## Ba<sub>4</sub>Au<sub>3</sub> intermetallic (R-3m, rhombohedral)
DFT-HSE06 results
calculated band gap: 0.00 eV

## Ge2SSe (Pmc21), sheet, 2 layers
DFT (LDA) results
remark: doubtful
ionization energy: 4.72 eV
observed: Ge2SSe (alloy, Pnma): ionisation energy 5.6 eV (XPS)

## potassium calcium chloride KCaCl<sub>3</sub> (Cmcm, orthorhombic), Ca-site Bi, on 1 of 6 sublattice sites
DFT-r2SCAN results
substitution energy: 6.36 eV

## rock-salt ZrN (Fm-3m, cubic), Zr-site Re, on 1 of 16 sublattice sites
r2SCAN+rVV10 results
substitution energy: 5.28 eV

## cesium potassium zinc phosphide CsKZn<sub>2</sub>P<sub>2</sub> (C2/m, monoclinic)
PET-MAD-S 1.6 (machine-learned potential) results
volume: 26.0 Å³/atom

## TiS<sub>2</sub>I<sub>2</sub>, S-site Cl (site 1 of 2) in a sheet, on 1 of 12 sublattice sites
DFT-PBEsol results
calculated widest gap near the Fermi level: 0.304 eV
calculated gap between filled and empty levels: 0.304 eV

## indium gallium aluminum antimonide In<sub>3</sub>Ga<sub>4</sub>AlSb<sub>8</sub> (Pm, monoclinic)
DFT-HSE06 results
calculated widest gap near the Fermi level: 0.463 eV
calculated gap between filled and empty levels: 0.463 eV

## Ru4GeSi3 (P4/mmm)
PET-OMat-S (machine-learned potential) results
elastic constant C44: 77.58 GPa
Poisson's ratio (Hill average): 0.307
longitudinal speed of sound in a polycrystal: 6.494 km/s
transverse speed of sound in a polycrystal: 3.430 km/s
elastic Debye temperature: 485.8 K